First-principles data

compound	space group	case	functional	remark	volume per atom [Å³/atom]	measured
ZrIr$_2$Co	#123	-2.4% (100) biaxial strain	HISS+SOC	-	14.2	-
LaAlSe$_2$	#8	pressurized to 1.5 GPa	MACE-MPA-0 (machine-learned potential)	-	24.8	-
Mo$_4$GaGeC$_2$	#187	-1.5% strain applied along the [0001] axis	r2SCAN	-	13.3	-
Ca$_3$YPt$_4$	#139	-	r2SCAN	-	20.9	-
NaYCo4O8	F-43m	-3% biaxial strain in the (001) plane	r2SCAN	-	10.3	-
BaMg$_2$Si$_2$O$_7$	#15	+1.5% (001) biaxial strain	PBEsol	-	13.3	unstrained BaMg2Si2O7 (C2/c): volume = 13.19 Å³/atom (diffraction)
WN	#186	initially wurtzite	PBEsol	-	11.6	WN (P-6m2): volume = 10.23 Å³/atom (diffraction)
Ta$_2$VO$_6$	#136	+1% (001) biaxial strain	r2SCAN	not the ground state	11.7	unstrained Ta2VO6 (P42/mnm): volume = 11.05 Å³/atom (diffraction)